## Ti2Zr2N3 (C2/m)
SOGGA results
volume: 11.9 Å3/atom

## GaCl (C2/m), under +3.6% shear between [100] and [010]
B3LYP results
calculated energy band gap: 1.68 eV

## NiGaF6 (R-3)
WC results
electronic density of states near the Fermi level (within about 0.2 eV): 0.558 states/eV per atom
electron spin polarization in an energy window around E$_F$: 87.49 %
maximum site-projected spin moment: 0.816 μ_B

## Li$_2$BiAsO$_6$ (C2)
r²SCAN results
ρ: 5.787 g cm⁻³
average nearest-neighbor distance: 1.891 Å
lattice parameter a: 5.249 Å
lattice parameter b: 8.955 Å
c-axis length: 5.270 Å
conventional unit cell angle β: 114.2 degrees

## Cs$_2$CdTe$_2$ (Ibam)
GGA-PBEsol results
K$_0$: 15 GPa

## Mg$_3$Ga$_2$O$_6$ (R3m)
GGA-PBEsol results
frequency of the lowest Γ-point optical mode (negative values denote imaginary frequencies): 62.11 cm-1
mean electronic dielectric constant ε$_∞$: 3.652
directionally averaged long-wavelength refractive index: 1.911
birefringence (n$_e$ − n$_o$): -0.061

## Rb2MgSiTe4 (I-42m)
BLYP results
single-crystal elastic constant C13: 4.37 GPa
single-crystal elastic constant C33: 42.19 GPa
single-crystal elastic constant C44: 3.58 GPa
polycrystalline Poisson's ratio ν (Hill average): 0.297
aggregate compressional wave velocity V$_P$: 2.333 km s⁻¹
shear sound speed (polycrystalline): 1.254 km s⁻¹

## KCaBr$_3$ (Cmcm)
HSE06+BSE results
refractive index n at 589 nm with electron-hole interaction: 1.906

## LaTi$_2$PdRh (I4mm)
GGA-PBEsol results
single-crystal elastic constant C33: 148.1 GPa
single-crystal elastic constant C44: 26.15 GPa
polycrystalline Poisson's ratio ν (Hill average): 0.366
aggregate compressional wave velocity V$_P$: 4.667 km s⁻¹
shear sound speed (polycrystalline): 2.143 km s⁻¹
Debye characteristic temperature from elastic data: 266.0 K

## Ga$_2$AlPAs$_2$ (I$\bar{4}$m2), biaxial ε$_∥$ = +1.6%, (001) plane
HSE results
calculated smallest valence-to-conduction band gap at the same k-point: 1.977 eV

## Li$_2$PdAl (F$\bar{4}$3m)
rev-vdW-DF2 results
volume: 14.1 Å3/atom
experimental value: volume = 13.72 Å³/atom (diffraction)

## CsVBr$_6$ (C2/m)
GGA-PBEsol results
formation enthalpy: -1.09 eV/atom

## LaCu$_2$BiO$_2$S$_2$ (P4mm)
SevenNet-l3i5 (machine-learned potential) results
G$_{Hill}$: 22.02 GPa
Hill-averaged Young's modulus: 59.74 GPa
single-crystal elastic constant C11: 132.8 GPa
single-crystal elastic constant C12: 44.71 GPa
single-crystal elastic constant C13: 46.51 GPa
single-crystal elastic constant C33: 92.15 GPa

## Sc$_2$O$_2$S (C2/c)
PBE0 results
calculated energy band gap: 4.48 eV

## Nb$_4$ZnC$_2$P (P$\bar{6}$m2)
GGA-PBEsol results
volume: 13.8 Å3/atom

## VSn$_3$ (I4/mmm)
HSE results
remark: without LO-TO splitting
highest phonon wavenumber at q = 0 (without LO–TO splitting): 139 cm-1